Calculated properties

ordered Hf0.5Zr0.5Se2 (I-4m2, #119), -1.5% uniaxial strain along [001] by PET-OMat-S+D3(BJ) (machine-learned potential) => lowest q = 0 optical phonon frequency ν_opt (minus sign if imaginary) 33.19 cm^-1
Zn2Sn3O8 (C2/m), at 3 GPa by DFT (PBEsol) (remark: doubtful) => directionally averaged hole effective mass (harmonic mean) 2.461 m_0
orthorhombic perovskite LaScO3 by PET-OMat-S (machine-learned potential) => mean atomic volume 13.6 Å^3/atom [experiment: volume = 13.31 Å³/atom (diffraction)]
H2O (C2221) by DFT (r2SCAN) => calculated E_gap 5.60 eV [experiment: H2O (ice, P63/mmc): optical gap = 7.4 eV (ultraviolet absorption edge)]
Sn3Se2Te (Immm) by DFT (PBE) => mean atomic volume 29.4 Å^3/atom
LiNi2SbO4 (P4/nmm, #129) by PBE+U => ΔE_f -1.49 eV atom⁻¹
BaSn3O6 (R3m) by DFT (PBEsol) => calculated E_gap 0.00 eV
AgIn4 (C2/m, #12) by PET-OMat-S (machine-learned potential) => mean atomic volume 25.2 Å^3/atom